compound	space group	system	measured	method	remark	result
IrSc3	Pm-3m	-	-	DFT (PBE)	-	net spin moment 0.00 μB/atom
Rh2PtCu	R3m	-	-	DFT (r2SCAN)	the magnetic order is undecided	net spin moment 0.00 μB/atom
HfO4Te	Pca2_1	-	-	r2SCAN+rVV10	-	computed bandgap 3.40 eV
HgO2Sr	R-3m	-	-	DFT (r2SCAN)	-	self-trapping energy of the hole polaron 0.20 eV; ε_STH − ε_VBM 0.84 eV
Cd3Ni2Tb2	Cmmm	-	-	DFT (r2SCAN)	4f moments left out	net spin moment 0.00 μB/atom
C6K2Th	C2/c	-	-	r2SCAN+rVV10	-	net spin moment 0.00 μB/atom
(0001) B2O6PbPo surface	R-3	-	-	r2SCAN+rVV10	-	ionization potential (same functional as the slab calculation) 4.58 eV; electron affinity calculated with the slab's functional 1.53 eV
Cl3RbSr	Pnma	-	-	r2SCAN+rVV10	-	volume per atom 30.0 Å³/atom
(10-12) AlBaPd surface	P6_3/mmc	-	-	DFT (r2SCAN)	-	E_surf 0.60 J m⁻²
double perovskite Ca3O6Te	-	gap: HSE06, wavelength: 589, thickness: 500	-	DFT (r2SCAN)	-	computed Kane energy at the minimum direct band gap 0.00 eV
Na2O3P	C2/m	-	-	DFT (r2SCAN)	-	calculated density 2.65 g/cm3; E_hull (compound itself excluded from the hull) 33 meV/atom; atomisation energy per atom 4.63 eV atom⁻¹
B1 CrN	-	-	volume 8.92 Å³/atom (diffraction)	DFT (r2SCAN)	-	volume per atom 8.9 Å³/atom
beta-O8P2Pb3	R-3m	-	-	DD-r2SCANH with spin-orbit coupling	-	excess of the smallest direct bandgap over the fundamental bandgap at the DD-r2SCANH level 0.19 eV
B2 AlCo	Pm-3m	-	-	DFT (r2SCAN)	-	volume per atom 11.4 Å³/atom
BaZnF4	Cmc21	-	-	r2SCAN, with faces that PET-OMat relaxed and DFT didn't	-	energy of formation for a particle size of 5 nm, from surface slabs optimised solely by an ML potential -3.359 eV atom⁻¹
(01-12) CaO4U surface	R-3m	-	-	r2SCAN+rVV10	-	E_surf 0.92 J m⁻²